DFT results

formula  symmetry  case  method  remark  result  measured
PdCu2Ag  P4/mmm  -  r²SCAN  -  density of states within about 0.2 eV of the Fermi level 0.232 states/eV per atom; shear modulus (Hill average) 41.56 GPa; Young's modulus (Hill average) 114.1 GPa; elastic constant C11 210.8 GPa; elastic constant C12 97.72 GPa; elastic constant C13 142.1 GPa  -
TlAgSe2  R-3m  -  HISS  -  lowest optical phonon at the zone centre (negative if imaginary) -92.58 cm⁻¹  -
chalcopyrite GaCuSe2  I-42d  under 1 GPa  PET-OMAD-S (machine-learned potential)  -  volume 21.2 Å³ per atom  GaCuSe2 (I-42d) at ambient pressure: volume 21.76 Å³/atom (293 K, diffraction)
CsNaPH  P3m1  -  GGA-PBEsol  -  volume 26.2 Å³ per atom  -
Na2GeMoN4  I-4  -1.6% [001] uniaxial strain  GGA-PBEsol  -  volume 14.1 Å³ per atom  -
AlTaIn2B8  P6/mmm  -  GGA-PBEsol  -  volume 11.0 Å³ per atom  -
In3Pd2  P-3m1  ε = +2% along [11-20], all other strain components zero  GGA-PBEsol  -  lowest optical phonon at the zone centre (negative if imaginary) 87.64 cm⁻¹  -
AuCsSe  Cmcm  -  GGA-PBEsol  without LO-TO splitting  highest zone-center phonon 234 cm⁻¹  -
Li2Ge4Sb5As  Cm  -  r²SCAN  -  density 4.848 g/cm³; mean distance to the nearest neighbour 2.549 Å; lattice constant a 7.554 Å; lattice constant b 12.73 Å; lattice constant c 7.559 Å; β of the conventional cell 111.4 °  -
Li4Rb2KCsTe4  I4mm  -  r2SCAN+D4  -  static dielectric constant 8.1  -
KTlH2Cl4  I422  -  DFT-LDA  -  volume 21.6 Å³ per atom  -
Ga5PAs2Sb2  Imm2  on the lattice of In5PAs2Sb2  r²SCAN  -  mean distance to the nearest neighbour 2.641 Å; mean distance from the Ga site to its 4 nearest neighbours 2.707 Å  -